First-principles data

* Ag₃GeS₄ [I-42m]: PBEsol calculated energy band gap 0.00 eV
* SnGe₃SeTe₃ [Pm], -1.5% (001) biaxial strain, out-of-plane dimension fixed: HSE06 calculated energy band gap 0.37 eV
* BaZrP₂O₈ [P-3m1]: HSE06 calculated energy band gap 5.76 eV
* Cs3O4F [I4/mmm], on the lattice of Rb3O4F: AM05 calculated energy band gap 0.00 eV
* cubic Ca2Sn [Fm-3m], +1% uniaxial strain along [001]: TM calculated energy band gap 0.56 eV [lab value: unstrained Ca2Sn (PbCl2 type, Pnma): band gap 0.9 eV]
* SrPbAlNbO₆ [F-43m]: DSH calculated energy band gap 4.85 eV
* AgNa₂YCl₆ [R3]: HSE06 calculated energy band gap 5.29 eV
* CsCl-type SrTe: r²SCANh calculated energy band gap 1.33 eV [lab value: SrTe (Fm-3m): smallest direct gap 3.6 eV (optical spectroscopy)]
* La2Pt [I4/mcm], on the lattice of La2Ni: HSE06 calculated energy band gap 0.00 eV
* MgCd₂SSe₂ [P3m1]: PBEsol calculated energy band gap 0.16 eV
* HfZrS₄ [P-3m1], periodic 1/1 multilayer: HSE06+D3(BJ) calculated energy band gap 1.69 eV
* YSBr [Pmmn]: HISS calculated energy band gap 4.35 eV
* Sc₂TiN₃ [P-3m1]: rMS-RPBEl calculated energy band gap 0.00 eV
* tetragonal LiYO₂: HSE06 calculated energy band gap 5.83 eV
* Zr4W [P-1]: r2SCAN calculated energy band gap 0.00 eV
* ZnGa₂SeSTe₂ [P1], -3% (100) biaxial strain, out-of-plane dimension fixed: DD-PBE0 calculated energy band gap 2.16 eV